Experimentally, PbZrO3 (Pbam) at ambient pressure has a volume of 14.27 Å³/atom (100 K, diffraction). At the PBEsol level, cubic PbZrO₃ (No. 221) (external pressure of 5 GPa) shows a volume of 13.8 Å³/atom.
At the PBEsol level, monoclinic Co₄NbZrSi₄ (No. 12) shows a volume of 12.8 Å³/atom.
At the r2SCAN+D3(BJ) level, triclinic Se₅S (No. 1) shows a volume of 26.7 Å³/atom.
At the LDA level, monoclinic HfTa₂NbC₄ (No. 8) ((001)-plane biaxial strain: -0.75%) shows a volume of 10.9 Å³/atom.
According to PET-OMAD-S (machine-learned potential), monoclinic IrCoSi₂ (No. 4) (-1.2% [001] uniaxial strain) has a volume of 11.9 Å³/atom.
At the PBEsol level, L12 Ni₃Pt shows a volume of 11.7 Å³/atom.
According to LDA, tetragonal SnS₂ (No. 87) (-1.5% [001] uniaxial strain) has a volume of 26.4 Å³/atom.
According to PET-OMAD-S+D3(BJ) (machine-learned potential), triclinic KLi₄NbO₅ (No. 2) has a volume of 10.3 Å³/atom.
Experimentally, unstrained ZrO2 (Pca21) has a volume of 11.28 Å³/atom (diffraction). At the rigid-ion Morse (force field) level, polar orthorhombic ZrO₂ ((001)-plane biaxial strain: -1%) shows a volume of 11.3 Å³/atom.
At the GFN1-xTB (tight binding) level, Mo4S3Se5 (P3m1) (P3m1 order with 25% unlike pairs) (remark: doubtful: it relaxed to a cell whose proportions differ from the given one's by over 8%) shows a volume of 19.3 Å³/atom.
According to PET-MAD-S 1.6 (machine-learned potential), monoclinic ordered PtSi₀.₂₅Ge₀.₇₅ (No. 6) ((100)-plane biaxial strain: -1%) has a volume of 16.0 Å³/atom.
At the r2SCAN level, orthorhombic Sn₂Si (No. 44) shows a volume of 29.6 Å³/atom.
At the MACE-MPA-0 (machine-learned potential) level, trigonal ZrMoN₂ (No. 164) (+2% [11̄00] uniaxial strain) shows a volume of 11.5 Å³/atom.
At the PET-OMat-S (machine-learned potential) level, monoclinic RuNi (No. 12) shows a volume of 12.4 Å³/atom.
According to MACE-MPA-0 (machine-learned potential), tetragonal CuCo₇ (No. 123) ((001)-plane biaxial strain: -1%) has a volume of 10.9 Å³/atom.
At the MACE-MPA-0 (machine-learned potential) level, orthorhombic Hf₂ZrNbO₈ (No. 25) ((010)-plane biaxial strain: -2.4%) shows a volume of 11.0 Å³/atom.